First-principles data

Q: What does PBEsol give for delta-WN (P-6m2)?
A: The bulk modulus is 409 GPa.
As measured, WN (P-6m2) has a bulk modulus of 383 GPa.

Q: What does WC give for L12 Zn3Nb (Pm-3m, cubic)?
A: The bulk modulus is 145 GPa.

Q: What does PBEsol give for Al2GaAs3 (I-4m2, tetragonal) (at the lattice parameters of GaAl2P3)?
A: The bulk modulus is 115 GPa.

Task: estimate the SevenNet-0 (machine-learned potential) result for InAsO4 (Cmcm).
Answer: bulk modulus 67 GPa

Q: What does PBEsol give for Zr4C3N (Pm-3m) (on the lattice of Ti4C3N)?
A: The bulk modulus is 605 GPa.

Q: What does Stillinger-Weber (force field) give for Zn3CdS3Se (P3m1, trigonal)?
A: The bulk modulus is 79 GPa.

Task: estimate the PET-MAD-S 1.6 (machine-learned potential) result for TaSbO5 (Pmc2_1, orthorhombic).
Answer: bulk modulus 37 GPa

Task: estimate the PBEsol result for Al3PAsSb (Imm2, orthorhombic) (at the lattice parameters of Ga3PAsSb).
Answer: bulk modulus 74 GPa

Task: estimate the PBE+D3(BJ) result for rutile tin(IV) oxide.
Answer: bulk modulus 181 GPa
In the lab, it shows a bulk modulus of 203 GPa (rutile).

Task: estimate the PBEsol result for ZrAl2SrO6 (P4/mmm, tetragonal).
Answer: bulk modulus 205 GPa

Q: What does PET-OMAD-S (machine-learned potential) give for Hg3La (Pm-3m, cubic)?
A: The bulk modulus is 48 GPa.

Task: estimate the PBE result for CuO (Fm-3m) (on the lattice of NiO) (remark: doubtful).
Answer: bulk modulus 201 GPa

Q: What does SevenNet-l3i5 (machine-learned potential) give for chalcopyrite magnesium silicon arsenide?
A: The bulk modulus is 58 GPa.

Task: estimate the SevenNet-0 (machine-learned potential) result for Au3Ni (Pm-3m) (on the lattice of Pt3Ni).
Answer: bulk modulus 265 GPa

Q: What does SevenNet-0 (machine-learned potential) give for TaHfSi4 (Pmma, orthorhombic)?
A: The bulk modulus is 156 GPa.

Task: estimate the PET-OMAD-S+D3(BJ) (machine-learned potential) result for Cd4Zn3Se7 (Imm2).
Answer: bulk modulus 60 GPa

Q: What does LDA give for bcc Fe (Im-3m)?
A: The bulk modulus is 254 GPa.
Measurements on Fe (Im-3m) find a bulk modulus of 167 GPa (α (bcc), 300 K).

Task: estimate the PBEsol result for MgNa2Se2 (Ibam, orthorhombic).
Answer: bulk modulus 27 GPa

Task: estimate the PET-OMAD-S (machine-learned potential) result for ZnHg2S2Se (P3m1, trigonal).
Answer: bulk modulus 58 GPa

Task: estimate the rVV10 result for cadmium diiodide (R-3m, rhombohedral).
Answer: bulk modulus 20 GPa
In the lab, CdI2 (CdI2 type, P-3m1) shows a bulk modulus of 18.04 GPa (298 K, isothermal, Hill average of single-crystal elastic constants, Brillouin scattering).

Q: What does PBEsol give for ScAlN2 (P3m1) (at 5 GPa)?
A: The bulk modulus is 173 GPa.

Task: estimate the PET-MAD-S 1.6 (machine-learned potential) result for ScTaP2 (P-3m1).
Answer: bulk modulus 129 GPa

Task: estimate the PET-OMAD-S (machine-learned potential) result for Nb2Ta2HfC5 (P1, triclinic) (atomic ordering with P1 symmetry).
Answer: bulk modulus 278 GPa

Q: What does PET-OMat-S (machine-learned potential) give for MnFe2Co3Ni6 (Pmm2)?
A: The bulk modulus is 179 GPa.

Q: What does PBE give for CoVSi2 (Pmmm)?
A: The bulk modulus is 188 GPa.

Q: What does EAM (force field) give for CuNi2Co2 (R3m, rhombohedral)?
A: The bulk modulus is 164 GPa.

Q: What does LDA give for Al3AsSb2 (P3m1, trigonal)?
A: The bulk modulus is 61 GPa.

Q: What does PET-MAD-S 1.6 (machine-learned potential) give for BiCa2Cl (P3m1, trigonal)?
A: The bulk modulus is 25 GPa.

Q: What does PBEsol give for InSc2BiN4 (P4/mmm, tetragonal) (at the lattice parameters of YSc2InN4)?
A: The bulk modulus is 208 GPa.

Task: estimate the PBEsol result for Cd2Zr (Fd-3m, cubic).
Answer: bulk modulus 97 GPa

Q: What does PBEsol give for bcc elemental lithium?
A: The bulk modulus is 13 GPa.
In the lab, it shows a bulk modulus of 11.8 GPa (298 K, isothermal).

Q: What does PBEsol give for GaBNP (P3m1, trigonal)?
A: The bulk modulus is 167 GPa.